Calculated properties

ScZnInO4 [R3m], neutral O interstitial, under +3% of biaxial strain in the (0001) plane, 28-atom cell
functional: r2SCAN0
calculated largest energy gap near the Fermi level: 4.279 eV
calculated gap between the highest occupied and lowest unoccupied levels: 4.279 eV

beta-trigermanium tetranitride [P63/m, hexagonal]
functional: PBE0
calculated largest energy gap near the Fermi level: 4.546 eV
calculated gap between the highest occupied and lowest unoccupied levels: 4.546 eV

In3AlP4 [Pmm2], neutral Al vacancy, 32-atom cell
functional: hybrid DFT (HSE06)
calculated largest energy gap near the Fermi level: 0.935 eV
calculated gap between the highest occupied and lowest unoccupied levels: 0.292 eV
total magnetization of the cell: 3 μ_B
max. atomic spin moment ms: 0.276 μ_B
lab value: In3AlP4 (alloy, P63mc): band gap 2.05 eV (nanostructure, 300 K, cathodoluminescence)

WSeTe, W(Se)^0 in a sheet, 36 atoms/cell
functional: DFT (PBEsol)
remark: doubtful: the moment doesn't fit the electron count, so bands are partly filled on this k-mesh
calculated largest energy gap near the Fermi level: 0.708 eV
calculated gap between the highest occupied and lowest unoccupied levels: 0.000 eV